W3Te4S2 (#1) | r2SCAN+rVV10 | V/N: 24 Å3/atom
Ba2CuNiO4 (#12), -3% biaxial strain in the (001) plane, other dimensions held | HSE06 | lowest Γ-point phonon frequency excluding acoustic modes (imaginary reported as negative): 34.18 cm-1
SnCl2 (#12), +2.4% biaxial strain in the (100) plane, other dimensions held | r2SCAN+rVV10 | average nearest-neighbor distance ⟨dNN⟩: 2.738 Å | distance from chlorine to the closest atom in its first coordination shell: 2.617 Å | longest center-to-vertex distance in the Cl coordination polyhedron: 2.947 Å
SrCa2N2 (#164) | r²SCAN | mass per unit volume: 3.499 g/cc | average nearest-neighbor distance ⟨dNN⟩: 2.487 Å | cell parameter a: 3.984 Å | c lattice constant: 6.758 Å | average of the 7 shortest interatomic distances from the N site: 2.636 Å
zinc-blende SiGe, +4.5% shear strain between [001] and [110] | Tersoff (force field) | E_strained − E_unstrained: 9.336 meV per atom | shear stress τ: 3.114 GPa
IrIn (#221) | PET-OMAD-S (machine-learned potential) | V/N: 17 Å3/atom
CaSnSe2 (#166) | r²SCAN | θD from elastic constants: 277.7 K
TaMo (#227) | PET-OMAD-S (machine-learned potential) | K0: 222 GPa
BaSiO3 (#166), -1.2% biaxial strain in the (11-20) plane | r²SCAN | calculated minimum direct band gap: 4.737 eV
CrN (P-6m2), on the lattice of MoN | MS2 | total magnetic moment per atom: 1.4 μ_B/atom
Pt3Te2 (#155) | r²SCAN | formation energy: -0.3 eV per atom
Ag2GeS3 (#36) | PBEsol | lowest Γ-point phonon frequency excluding acoustic modes (imaginary reported as negative): 31.37 cm-1 | Tr(κL)/3 at room temperature: 0.651 W/(m·K) | Tr(κL)/3 at room temperature with zero isotopic mass variance: 0.654 W/(m·K); vs measured: thermal conductivity 0.26 W/(m K) (polycrystal, 91% dense, 300 K, PPMS thermal transport)